Simulation summary

YbF2 (space group Fm-3m) by r²SCAN → mean atomic volume 14 Å^3/atom
barium gadolinium copper oxide Ba2GdCu3O6 (space group No. 123) by r²SCAN → mean atomic volume 15 Å^3/atom
potassium chromium oxide KCr3O8 (space group No. 12) by r2SCAN+rVV10 → mean atomic volume 14 Å^3/atom [expt.: volume = 14.89 Å³/atom (diffraction)]
SrTmCuTe3 (space group Cmcm) by GGA-PBE → mean atomic volume 30 Å^3/atom
barium palladium platinum boride Ba2PdPt2B2 (space group No. 12) by r²SCAN → mean atomic volume 19 Å^3/atom
Cu3SiBS5 (space group No. 1) by r2SCAN+rVV10 → mean atomic volume 16 Å^3/atom
In3PO4 (space group R3) by r2SCAN+U → mean atomic volume 18 Å^3/atom
cesium manganese oxide Cs3MnO4 (space group No. 121) by GGA-PBE → mean atomic volume 25 Å^3/atom
Y2CI2 (space group R-3m) by r2SCAN+rVV10 → mean atomic volume 27 Å^3/atom
rubidium plutonium oxide RbPuO4 (space group No. 123) by r²SCAN → mean atomic volume 18 Å^3/atom
intermetallic BaIn2 (space group No. 74) by r²SCAN → mean atomic volume 33 Å^3/atom
manganese cobalt germanide Mn5Co8Ge3 (space group No. 166) by r²SCAN → mean atomic volume 11 Å^3/atom
potassium gadolinium copper iodide KGdCuI5 (space group No. 15) by r2SCAN+rVV10 → mean atomic volume 40 Å^3/atom
thallium lead tantalum selenide TlPb2TaSe5 (space group No. 140) by r²SCAN → mean atomic volume 29 Å^3/atom
thorium iridium boride ThIr2B3 (space group No. 191) by r²SCAN → mean atomic volume 13 Å^3/atom
bismuth copper fluoride BiCuF6 (space group No. 84) by r²SCAN → mean atomic volume 12 Å^3/atom
potassium nitride KN2 (space group No. 139) by r²SCAN → mean atomic volume 18 Å^3/atom
silver lead oxide Ag5Pb2O6 (space group No. 12) by r²SCAN → mean atomic volume 16 Å^3/atom [expt.: Ag5Pb2O6 (P-31m): volume = 15.03 Å³/atom (diffraction)]
V2OsC (space group P63/mmc) by r²SCAN → mean atomic volume 11 Å^3/atom
intermetallic Cs2Rb2Ni3In5 (space group No. 164) by r²SCAN → mean atomic volume 45 Å^3/atom
cesium manganese oxide Cs2MnO3 (space group No. 11) by r2SCAN+U → mean atomic volume 23 Å^3/atom
BeB2O4 (space group Iba2) by r2SCAN+rVV10 → mean atomic volume 9 Å^3/atom
RbNa2BO3 (space group Pmmn) by r²SCAN → mean atomic volume 14 Å^3/atom [expt.: volume = 13.81 Å³/atom (diffraction)]
Gd2O2Se (space group No. 164) by HSE06 → mean atomic volume 18 Å^3/atom [expt.: volume = 17.81 Å³/atom (diffraction)]
LaBS3 (space group Pna21) by GGA-PBE → mean atomic volume 22 Å^3/atom
CaCO3 (space group No. 14) by r²SCAN → mean atomic volume 12 Å^3/atom [expt.: CaCO3 (R-3c): volume = 12.26 Å³/atom (diffraction)]
thallium mercury hafnium telluride Tl2HgHfTe4 (space group No. 121) by r²SCAN → mean atomic volume 34 Å^3/atom
thallium manganese selenide Tl2MnSe2 (space group No. 12) by r2SCAN+rVV10 → mean atomic volume 28 Å^3/atom
GdPd4 (space group I4/m) by r²SCAN → mean atomic volume 17 Å^3/atom
hafnium tantalum oxide HfTaO4 (space group No. 12) by r2SCANh → mean atomic volume 12 Å^3/atom
Al2Si3O8(OH)2 (space group No. 1) by r2SCAN+D4 → mean atomic volume 11 Å^3/atom
kesterite Cu2NiSnS4 by r2SCAN+rVV10 → mean atomic volume 19 Å^3/atom